First-principles data

Calculations on AuScF6 (space group Cmcm, #63) with r2SCAN+rVV10 yield a bulk modulus B_0 of 45 GPa. Calculations on ThPa8Co6 (space group R-3, #148) with r²SCAN yield a bulk modulus B_0 of 127 GPa. Calculations on CrNbO4 (chromium niobate) (space group I41md, #109) with r2SCAN+U yield a bulk modulus B_0 of 224 GPa. In experiments on CrNbO4 (alloy, P42/mnm), the bulk modulus is 180 GPa. Calculations on α-chromium oxyhydroxide (space group R3m, #160) with r²SCAN yield a bulk modulus B_0 of 124 GPa. Experiment gives CrO(OH) (Pmn21) a bulk modulus of 191 GPa (300 K, synchrotron X-ray diffraction to 6.2 GPa). With r²SCAN, we obtain for HoNiC2 (space group Amm2, #38) a bulk modulus B_0 of 174 GPa. Calculations on Na5Hf2F13 (space group C2/m) with r²SCAN yield a bulk modulus B_0 of 52 GPa. Calculations on SeO2 (selenium dioxide) (space group P1, #1) with r2SCAN+rVV10 yield a bulk modulus B_0 of 20 GPa. Calculations on cubic perovskite CsCaBr3 (space group Pm-3m) with r2SCAN+rVV10 yield a bulk modulus B_0 of 24 GPa.